Calculated properties

1. trigonal BiSeBr [P3m1, #156], two-dimensional crystal, layer count 4: LDA electron effective mass m* 0.41 m0
2. NiMoF6 [R-3]: r2SCAN largest local spin magnetic moment μ_spin 1.732 Bohr magnetons
3. cubic MgIrCoAl [F4̄3m, #216]: PBEsol density of states within about 0.4 eV of the Fermi energy 0.796 states/eV per atom
4. MgSc2MoO6 [R3], neutral Mg-on-Sc antisite (site 1 of 2), 40-atom cell: HSE06 calculated largest energy gap near the Fermi level 2.325 eV, calculated energy of the lowest unoccupied state relative to the highest occupied state 0.000 eV, total spin magnetic moment of the cell 7 Bohr magnetons, largest local spin magnetic moment μ_spin 1.244 Bohr magnetons
5. Ge2Bi2STe4 [R3m], neutral Ge vacancy (next to 3 Te), 36-atom cell: LDA calculated largest energy gap near the Fermi level 0.471 eV, calculated energy of the lowest unoccupied state relative to the highest occupied state 0.000 eV
6. ZrTeS₄, Sb-for-Te substitution in a sheet, 1 of 6 replaced: HSE06 vacuum work function 6.03 eV
7. HfMoN2 [P-6m2]: SCAN density of states within about 0.4 eV of the Fermi energy 0.403 states/eV per atom
8. CaMgSi2P4 [I-4], (100) surface, 6.3 Å film: HSE06 calculated VBM–CBM gap 0.43 eV
9. tetragonal K₃VO₄(100) surface [I4̄2m, #121], 8.3 Å thick film: PBEsol EA 2.24 eV
10. monoclinic VTeI [P2₁/m, #11]: LDA net magnetic moment μ 0.67 Bohr magnetons per atom
11. triclinic Sn₃Ge₂Si₂ [P1, #1], Al-for-Si substitution (next to 3 Ge and 1 Si), 1 of 8 replaced: PET-OMAD-S (machine-learned potential) energy of substitution -0.14 eV
12. rhombohedral Ba₂SrLu₄O₉ [R32, #155]: SevenNet-l3i5 (machine-learned potential) bulk modulus B 109 GPa
13. rhombohedral PdAuBi₆(112̄0) surface [R3̄, #148], 7.0 Å thick film: HISS density of states within about 0.2 eV of the Fermi energy 0.222 states/eV per atom
14. trigonal GaAl₃AsSb₃(112̄0) surface [P3m1, #156], 10.7 Å thick film: HSE06 calculated VBM–CBM gap 1.61 eV
15. tetragonal CoPd₃(110) surface [P4/mmm, #123], 5.7 Å thick film: r2SCAN surface energy 1.77 J/m^2
16. orthorhombic Li₄OBrCl [Cmcm, #63]: HSE06 ΔEf -1.85 eV atom⁻¹
17. MgCu4Zn3 [P4/mmm], In substituting for Zn (site 3 of 3), 1 in 12: HSE06 density of states within about 0.4 eV of the Fermi energy 0.222 states/eV per atom
18. orthorhombic SrSnS₃ [Cmcm, #63], As-for-S substitution (5-fold site), 1 of 18 replaced: HSE06 calculated largest energy gap near the Fermi level 1.002 eV, calculated energy of the lowest unoccupied state relative to the highest occupied state 1.002 eV, total spin magnetic moment of the cell 1 Bohr magnetons, largest local spin magnetic moment μ_spin 0.517 Bohr magnetons
19. triclinic K₂Al₂As₂O [P1̄, #2]: HSE06 cell length a 11.57 Å, b 3.990 Å, cell length c 7.920 Å, D_calc 3.117 g cm⁻³, nearest-neighbor distance averaged over all atoms 2.352 Å, mean K–neighbor distance (12 nearest neighbors) 3.426 Å
20. tetragonal Ti₄MoRu₃ [P4/mmm, #123], neutral Mo-site vacancy, supercell of 32 atoms: r2SCAN mean radial displacement of the defect's first coordination shell (positive outward) -0.018 Å, displacement d_max of the most displaced host atom 0.030 Å
21. monoclinic Ga₃AlN₃As [Cm, #8], neutral F at an interstitial site, supercell of 32 atoms: HSE12s density of states within about 0.4 eV of the Fermi energy 0.045 states/eV per atom
22. cubic CaPbF₆ [Fm3̄m, #225], vanadium-for-Pb substitution, 1 of 4 replaced: WC (remark: doubtful: it includes the strain energy of another functional's geometry) energy of substitution -5.14 eV
23. Pb2CdSeTe2 [P-3m1], Sb substituting for Te, 1 in 8: r2SCAN cell length a 4.431 Å, cell length c 10.77 Å, mean distance between the dopant and its 6 nearest neighbours 3.082 Å, atomic volume change ΔΩ/Ω0 -0.615 %
24. monoclinic MgGa₂SnN₄ [Pm, #6], neutral Ga-site vacancy (site 2 of 2), 32-atom cell, μi = μi(pure element): LDA (remark: doubtful: it includes the strain energy of another functional's geometry) defect formation energy 7.82 eV
25. tetragonal In₂PSb [I4̄2d, #122]: PET-OMat-S (machine-learned potential) bulk modulus B 46 GPa
26. tetragonal Ca₂Rh₄InGa₃ [P4̄m2, #115], neutral antisite Rh on the Ga sublattice (5-fold site), supercell of 30 atoms: r2SCAN mean radial displacement of the defect's first coordination shell (positive outward) -0.018 Å, displacement d_max of the most displaced host atom 0.239 Å
27. trigonal Ni₅Cu₃In₄ [P3m1, #156], Pt-for-Cu substitution (next to 5 In and 9 Ni), 1 of 9 replaced: PBEsol+DMFT largest persistent d-electron local moment in the paramagnet 0.190 Bohr magnetons, instantaneous d-shell moment (maximum over sites) 1.004 Bohr magnetons
28. monoclinic Sr₂ScSbO₆ [C2/m, #12], neutral Li at an interstitial site, 30-atom cell, μi = μi(pure element): LDA (remark: doubtful: it includes the strain energy of another functional's geometry) defect formation energy 1.54 eV
29. hcp Co: WC density of states within about 0.4 eV of the Fermi energy 1.018 states/eV per atom, spin polarization P close to the Fermi level -42.13 %, largest local spin magnetic moment μ_spin 1.641 Bohr magnetons [experiment: ordered moment 1.71 μB (powder, for Co)]
30. In5PAs2Sb2 [Imm2], (100) surface, 8.8 Å film: HSE06 EA 3.74 eV
31. In7GaAsSb7 [Cm]: HSE06 calculated energy of the lowest unoccupied state relative to the highest occupied state 0.049 eV
32. monoclinic Sc₃HfO₆ [P2₁/m, #11]: r2SCAN bulk modulus B 204 GPa